{"compound": "orthorhombic barium titanate", "system": "-1.6% equibiaxial strain in (001)", "experimental value": "unstrained BaTiO3 (Amm2): volume 12.85 Å³/atom (diffraction)", "method": "PET-MAD-S 1.6 (machine-learned potential)", "cell volume per atom [Å³/atom]": 12.7}
{"compound": "BiSi3", "space_group": "Im-3m", "method": "SevenNet-0 (machine-learned potential)", "cell volume per atom [Å³/atom]": 20.8}
{"compound": "AgRb5Te3", "space_group": "P-62m", "method": "PET-OMat-S (machine-learned potential)", "cell volume per atom [Å³/atom]": 50.3}
{"compound": "Cr2CuAgO4", "space_group": "C2/m", "method": "GGA-PBEsol", "cell volume per atom [Å³/atom]": 11.2}
{"compound": "InYN2", "space_group": "P4/mmm", "method": "GGA-PBEsol", "cell volume per atom [Å³/atom]": 13.5}
{"compound": "PZT 50/50", "space_group": "I4mm", "system": "-0.75% equibiaxial strain in (001)", "method": "PET-OMat-S (machine-learned potential)", "cell volume per atom [Å³/atom]": 14.3}
{"compound": "Al2Ga2N3As", "space_group": "P3m1", "method": "GGA-PBE", "cell volume per atom [Å³/atom]": 13.6}
{"compound": "potassium iodide", "space_group": "P6_3/mmc", "system": "under 1 GPa", "experimental value": "KI (Fm-3m) at ambient pressure: volume 44.09 Å³/atom (diffraction)", "method": "PET-MAD-S 1.6 (machine-learned potential)", "cell volume per atom [Å³/atom]": 41.4}
{"compound": "Mo3ReS8", "space_group": "P-6m2", "method": "PBE+D3(BJ)", "cell volume per atom [Å³/atom]": 17.1}
{"compound": "Sr2RbCsI6", "space_group": "P4/mmm", "system": "under 1 GPa", "method": "SevenNet-l3i5 (machine-learned potential)", "cell volume per atom [Å³/atom]": 50.5}
{"compound": "Hg2SeTe", "space_group": "R3m", "system": "at 3 GPa", "method": "Stillinger-Weber (force field)", "cell volume per atom [Å³/atom]": 29.0}
{"compound": "Ni2PdRuGe4", "space_group": "Pm", "system": "+0.5% equibiaxial strain in (001)", "method": "MACE-MPA-0 (machine-learned potential)", "cell volume per atom [Å³/atom]": 14.9}
{"compound": "tetragonal copper(I) sulfide", "system": "[110] axis strained uniaxially by -1%", "experimental value": "unstrained Cu2S (P43212): volume 15.02 Å³/atom (diffraction)", "method": "r²SCAN", "cell volume per atom [Å³/atom]": 14.5}
{"compound": "Ga4P2AsSb", "space_group": "P-42m", "method": "DFT-LDA", "cell volume per atom [Å³/atom]": 22.2}
{"compound": "Ta4NbWCN5", "space_group": "Pm", "system": "+2.25% uniaxial strain along [010]", "method": "SevenNet-0 (machine-learned potential)", "cell volume per atom [Å³/atom]": 11.5}
{"compound": "Pd5In3", "space_group": "Pbam", "system": "-1% biaxial strain in the (010) plane", "experimental value": "unstrained Pd5In3 (Pbam): volume 16.35 Å³/atom (diffraction)", "method": "PET-OMat-S (machine-learned potential)", "cell volume per atom [Å³/atom]": 17.1}
{"compound": "copper germanide", "space_group": "P-6m2", "method": "MACE-MPA-0 (machine-learned potential)", "cell volume per atom [Å³/atom]": 13.4}
{"compound": "bismuth antimonate", "space_group": "P-4m2", "system": "under 8 GPa", "experimental value": "BiSbO4 (C2/c) at ambient pressure: volume 12.86 Å³/atom (293 K, diffraction)", "method": "GGA-PBE", "cell volume per atom [Å³/atom]": 12.5}
{"compound": "PbSnS2", "space_group": "R-3m", "method": "DFT-LDA", "cell volume per atom [Å³/atom]": 23.8}
{"compound": "AlZnScO4", "space_group": "R3m", "system": "-1.2% equibiaxial strain in (0001)", "method": "rigid-ion Morse (force field)", "cell volume per atom [Å³/atom]": 10.5}
{"compound": "AlB2-type vanadium diboride", "space_group": "P6/mmm", "system": "[1-100] axis strained uniaxially by -0.8%", "experimental value": "unstrained VB2 (P6/mmm): volume 7.93 Å³/atom (295 K, diffraction)", "method": "PET-OMat-S (machine-learned potential)", "cell volume per atom [Å³/atom]": 7.8}
{"compound": "silver subfluoride", "space_group": "P-3m1", "experimental value": "volume 14.56 Å³/atom (diffraction)", "method": "DFT-LDA", "cell volume per atom [Å³/atom]": 13.7}
{"compound": "Hg2SSe", "space_group": "P3m1", "method": "Stillinger-Weber (force field)", "cell volume per atom [Å³/atom]": 26.6}
{"compound": "rutile titanium dioxide", "space_group": "P4_2/mnm", "system": "under 5 GPa", "experimental value": "TiO2 (P42/mnm) at ambient pressure: volume 10.41 Å³/atom (diffraction)", "method": "GGA-PBEsol", "cell volume per atom [Å³/atom]": 10.2}